Simulation summary

[SOGGA] L21 ScCu2Al(110), 4.3-Å-thick slab: work function = 3.70 eV
[GGA-PBEsol] Mg4Pt4Zn3In in P-43m: energy of formation = -0.45 eV/atom
[MGGAC] tetragonal Co2B in I4/mcm: density of states within about 0.4 eV of the Fermi level = 0.582 states/eV per atom, spin polarisation near the Fermi level = -59.86 %, largest spin moment on one atom = 1.484 μB; vs observed: ordered moment 0.8 μB (tetragonal CuAl2-type, for Co)
[GGA-PBEsol] orthorhombic MoRu4Co3 in Cmm2: density of states within about 0.4 eV of the Fermi level = 1.140 states/eV per atom, spin polarisation near the Fermi level = 0.37 %, largest spin moment on one atom = 0.624 μB
[HSE] orthorhombic LaPdSiGe in Amm2: volume = 20.2 Å³/atom
[SOGGA11] Mg2SiO4 in Cmc21, Co substituting for Mg (6-fold site), 5% Co: net spin moment of the cell = 2.998 μB, largest spin moment on one atom = 2.550 μB
[HSEsol] tetragonal NbFeNi2(100) in I4/mmm, 3.6-Å-thick slab: theoretical band gap = 0.00 eV
[GGA-PBEsol] rhombohedral Pt4PdS8 in R-3m: density of states within about 0.4 eV of the Fermi level = 0.188 states/eV per atom
[BEEF-vdW] tetragonal LaNbMnGe2 in I-4m2: net moment = 0.42 μB/atom
[HISS] BaSr2Ga2Si2, (010) slab, thickness: approx. 12 Å, indexing: ordered cell, substitution: Ca for outermost Ba: density of states within about 0.2 eV of the Fermi level = 0.348 states/eV per atom
[MS0] trigonal Pt2Si in P31m, chromium incorporated on the silicon sublattice (9-fold site), substituted fraction x = 1/9: density of states within about 0.4 eV of the Fermi level = 0.287 states/eV per atom, spin polarisation near the Fermi level = 18.58 %, net spin moment of the cell = 2.814 μB, largest spin moment on one atom = 2.616 μB
[optB88-vdW] hexagonal Sc3Pt2Ga3(10-10) in P-62m, 18.3-Å-thick slab: work function = 3.97 eV
[GGA-PBEsol] A-Gd2O3, titanium incorporated on the gadolinium sublattice, substituted fraction x = 1/12: substitution energy = 2.37 eV
[r²SCAN] trigonal LaAuZnAs2 in P3m1: lattice constant a = 4.344 Å, lattice constant c = 6.979 Å, density = 8.022 g/cm³, mean distance to the nearest neighbour = 2.668 Å, shortest distance between two atoms = 2.544 Å
[r²SCAN] MnNi5P in P4/mmm, neutral P vacancy, 28-atom cell: density of states within about 0.4 eV of the Fermi level = 0.740 states/eV per atom, spin polarisation near the Fermi level = -26.69 %, net spin moment of the cell = 21.61 μB, largest spin moment on one atom = 3.767 μB
[r2SCAN-L] HfZrSe3Te in C2/m, sheet, 3 layers: ionization energy = 5.27 eV
[PET-OMAD-S (machine-learned potential)] orthorhombic Sn4Cd5PbSe2Te8 in Amm2 (remark: doubtful: the cell and its end members may not have kept one structure): energy of mixing from Sn2Pb3SeTe4 and Sn2Cd3SeTe4 in the I4/mmm structure = 9.575 meV/atom
[r²SCAN] cubic K3WS4(001) in I-43m, 11.4-Å-thick slab: surface energy = 0.26 J/m2
[r²SCAN] monoclinic CoTiRhSe4(010) in Cm, 3.5-Å-thick slab: ionization energy = 5.38 eV
[r2SCAN+SOC] cubic Fr2NbBr6(111) in Fm-3m, 12.4-Å-thick slab: surface energy = 0.08 J/m2
[GGA-PBEsol] MgCdSSe in P4/mmm, (110) surface, 13.6 Å film: surface energy = 0.31 J/m2
[HSE] AgCu3Au4Sn4 in C2/m, (010) surface, 13.1 Å film (remark: doubtful: it includes the strain energy of another functional's geometry): surface energy = 0.78 J/m2
[r²SCAN] triclinic In5As3PSb in P1: mean distance from P to its 4 nearest neighbours = 2.576 Å
[SG4] L21 ZrCu2In: density of states within about 0.2 eV of the Fermi level = 0.335 states/eV per atom, mean Fermi velocity = 6.832 10⁵ m/s